Calculated properties

Calculations on ZrWS4 in Cm with DFT-LDA yield an average volume per atom of 18.3 A^3/atom.
Calculations on PtAg3 in Pm-3m with rev-vdW-DF2 yield an average volume per atom of 16.8 A^3/atom.
Calculations on Nb5Ag in Cmmm (+3% uniaxial strain along [100]) with HSEsol yield an average volume per atom of 17.5 A^3/atom.
With HISS, we obtain for MgCd2S2Te in P3m1 (1.5 GPa) an average volume per atom of 26.6 A^3/atom.
Calculations on K2Sn2Se5S in P1 with r2SCAN meta-GGA yield an average volume per atom of 31.5 A^3/atom.
With TM, we obtain for PdAuAgIn in I-4m2 (biaxially strained by -2.4% in the (100) plane) an average volume per atom of 16.8 A^3/atom.
Experiment gives TiPt3 (P-3m1) a volume of 14.61 Å³/atom (diffraction). Calculations on TiPt3 in I4/mmm with rev-vdW-DF2 yield an average volume per atom of 15.2 A^3/atom.
Calculations on Ti4Cu3Hg in I4/mmm with r2SCAN meta-GGA yield an average volume per atom of 15.1 A^3/atom.
With r2SCAN meta-GGA, we obtain for Ba2Au2Sn in Immm (biaxially strained by +1.5% in the (100) plane) an average volume per atom of 31.0 A^3/atom.
Measurements on In2S3 (R-3c) find a volume of 21.83 Å³/atom (diffraction). With DFT-LDA, we obtain for In2S3 in R-3c an average volume per atom of 21.3 A^3/atom.
Experimentally, unstrained ZrN (Fm-3m) has a volume of 11.99 Å³/atom (diffraction). With PET-OMAD-S (machine-learned potential), we obtain for ZrN in P-62m (-1.2% biaxial strain in the (0001) plane) an average volume per atom of 12.6 A^3/atom.
Calculations on GaAlP2 in P3m1 with MACE-MPA-0 (machine-learned potential) yield an average volume per atom of 20.9 A^3/atom.
Measurements on SrTiO3 (Pm-3m) find a volume of 11.85 Å³/atom (diffraction). With HSE06 hybrid DFT, we obtain for SrTiO3 in R-3 an average volume per atom of 13.2 A^3/atom.
With MACE-MPA-0 (machine-learned potential), we obtain for Li2ZnGeTe4 in I-42m an average volume per atom of 30.4 A^3/atom.
With PET-MAD-S 1.6 (machine-learned potential), we obtain for PtAu5 in C2/m an average volume per atom of 17.3 A^3/atom.
Calculations on Ta3CuZn2 in P4/mmm with r2SCAN-L yield an average volume per atom of 15.6 A^3/atom.
With r2SCAN meta-GGA, we obtain for ThCr2Si2-type LaCo2P2 in I4/mmm (6 GPa) an average volume per atom of 15.2 A^3/atom.
With PET-MAD-S 1.6 (machine-learned potential), we obtain for Mo4RuAlN2 in P-6m2 an average volume per atom of 12.5 A^3/atom.
Calculations on PdC2 in Pa-3 with SevenNet-l3i5 (machine-learned potential) yield an average volume per atom of 10.7 A^3/atom.
With HSE06 hybrid DFT, we obtain for Sr4PtAu in P-1 an average volume per atom of 41.6 A^3/atom.
Calculations on Ta3Nb5Mo4 in I4/mmm with r2SCAN+SOC yield an average volume per atom of 17.1 A^3/atom.
Calculations on PdPt2Te3Se3 in R3 with vdW-DF3-opt2 yield an average volume per atom of 22.5 A^3/atom.
In the lab, BaSiN2 (Cmce) shows a volume of 15.09 Å³/atom (150 K, diffraction). With r2SCAN meta-GGA, we obtain for BaSiN2 in Cmce an average volume per atom of 15.2 A^3/atom.
Calculations on Ir2AlGa in Fm-3m with MS0 yield an average volume per atom of 13.4 A^3/atom.
Calculations on Sb2OSeS in P1 with r2SCAN+D3(BJ) (remark: doubtful: the cells may differ in a second way, such as a distortion that only some of them made, so their differences needn't come from the stated change) yield an average volume per atom of 23.0 A^3/atom.
With HSE06 hybrid DFT, we obtain for CaAu4ZnIn in I-4m2 an average volume per atom of 19.6 A^3/atom.
Calculations on Mg2SeS in P4/mmm ((1,1) superlattice) with MS-PBEl yield an average volume per atom of 19.4 A^3/atom.
With r2SCAN meta-GGA, we obtain for In3GaSb2As6 in P3m1 an average volume per atom of 28.7 A^3/atom.
With DFT (PBEsol), we obtain for BiSbIn2O6 in R3 an average volume per atom of 14.5 A^3/atom.
Experiment gives unstrained CuO (C2/c) a volume of 10.11 Å³/atom (diffraction). With DFT (PBEsol), we obtain for CuO in P42/mmc (-1.2% uniaxial strain along [001]) an average volume per atom of 10.7 A^3/atom.
Calculations on NbNi2Si2 in I4/mmm with DFT (PBEsol) yield an average volume per atom of 12.7 A^3/atom.
Experimentally, unstrained WP2 (Cmc21) has a volume of 14.64 Å³/atom (diffraction). With PET-OMAD-S (machine-learned potential), we obtain for WP2 in Cmc21 (-2% biaxial strain in the (001) plane) an average volume per atom of 14.2 A^3/atom.